Calculated properties

Formula & Symmetry & Case & Functional & Remark & Result & experimental value \\
\hline
ScCdInO$_{4}$ & R3m & - & DFT (r2SCAN) & - & energy of formation -2.3 eV/atom & - \\
SrZrB4C4 & P4/m & - & revPBE & - & density of states within about 0.2 eV of the Fermi level 0.097 states/eV per atom & - \\
MgScGaO4 & R3m & -0.8% biaxial strain in the (0001) plane & DFT (PBEsol) & - & energy relative to the unstrained cell 1.429 meV/atom; mean in-plane stress, positive in tension -2.373 GPa & - \\
ordered Sn$_{0.5}$Ge$_{0.5}$ & P$\bar{3}$m1 & - & DFT (PBEsol) & - & energy of formation 0.1 eV/atom & - \\
TaZn$_{3}$ & Pm$\bar{3}$m & - & PET-OMat-S (machine-learned potential) & - & lowest optical phonon at the zone centre (negative if imaginary) 135.0 cm⁻¹ & - \\
MnFe$_{2}$Ni & P4/mmm & +2% uniaxial strain along [001], other dimensions held & DFT (LDA) & doubtful & net moment 0.6 μB/atom & - \\
wurtzite CdS & P63mc & -1% biaxial strain in the (0001) plane & HSE06@PBE & - & calculated smallest direct gap 2.097 eV & unstrained CdS (wurtzite, P63mc): band gap = 2.42 eV (at Γ) \\
SnSi2O6 & C2 & -2.4% biaxial strain in the (100) plane & DFT (PBEsol) & - & energy relative to the unstrained cell 3.336 meV/atom; mean in-plane stress, positive in tension -1.339 GPa & - \\
ordered Hf$_{0.25}$Ti$_{0.75}$O$_{2}$ & Cm & +2% biaxial strain in the (100) plane & DFT (PBEsol) & - & hole mass (harmonic mean over directions) 1.327 m_e; energy relative to the unstrained cell 6.395 meV/atom; mean in-plane stress, positive in tension 4.152 GPa & - \\
Ta$_{2}$WCo$_{9}$ & R3m & +1.5% uniaxial strain along [0001] & EAM (force field) & - & volume 12 Å³/atom & - \\
CaMg$_{2}$Sb$_{2}$ & P$\bar{3}$m1 & - & DFT (PBEsol) & - & mean electron mass 0.30 m_e & - \\
Li4NbO4 & I4/m & +1.5% biaxial strain in the (001) plane, other dimensions held & DFT (PBEsol) & - & mean distance to the nearest neighbour 1.944 Å; shortest distance from Li to its first shell of neighbours 1.947 Å; longest distance from Li to its first shell of neighbours 2.052 Å & - \\
ordered ZnS$_{0.5}$Se$_{0.5}$ & P3m1 & +2% uniaxial strain along [11-20] & HSE06@PBE & - & calculated smallest direct gap 2.314 eV & - \\
GeSb$_{2}$SeTe$_{3}$ & - & atomically thin sheet, +2.4% uniaxial strain in its plane, at right angles to a shortest lattice vector & MACE-MPA-0 (machine-learned potential) & - & energy relative to the unstrained cell 2.064 meV/atom; uniaxial stress, positive in tension 1.238 N/m & - \\
ZrMoCN & R3m & - & WC & - & density of states within about 0.2 eV of the Fermi level 0.382 states/eV per atom; mean Fermi velocity 4.850 10⁵ m/s & - \\
ordered GaTe$_{0.75}$Se$_{0.25}$ & P3m1 & - & PBE+D3(BJ) & doubtful: the gap is so narrow that the bands may be inverted & hole mass (harmonic mean over directions) 0.132 m_e & - \\
L1₁-ordered PtCu & - & +1% uniaxial strain along [0001] & PET-OMat-S (machine-learned potential) & - & energy relative to the unstrained cell 0.927 meV/atom; uniaxial stress, positive in tension 2.229 GPa & - \\
Ga2InN3 & P-3m1 & - & DFT (PBEsol) & - & shear modulus (Hill average) 119.9 GPa; Young's modulus (Hill average) 301.9 GPa; elastic constant C11 387.7 GPa; elastic constant C12 140.4 GPa; elastic constant C13 94.17 GPa & - \\
HgZn$_{5}$Se$_{2}$Te$_{4}$ & P3m1 & - & DFT (LDA) & - & volume 27 Å³/atom & - \\
cubic barium chloride & Fm$\bar{3}$m & - & GLLB-SC & - & hole mass (harmonic mean over directions) 1.328 m_e & - \\
indium monotelluride & P$\bar{6}$m2 & - & PBE0@PBE & - & calculated smallest direct gap 1.339 eV & InTe (I4/mcm): band gap = 0.22 eV (polycrystal, optical absorption) \\
Ge$_{2}$Si & Imm2 & - & GFN1-xTB (tight binding) & doubtful & mean electron mass 0.29 m_e & - \\
Ti$_{3}$PtSi$_{4}$ & Pm & +1% uniaxial strain along [010] & PET-OMat-S (machine-learned potential) & - & volume 15 Å³/atom & - \\
nickel germanide & F$\bar{4}$3m & - & MACE-MPA-0 (machine-learned potential) & - & energy relative to the Pm-3m structure 337.8 meV/atom & - \\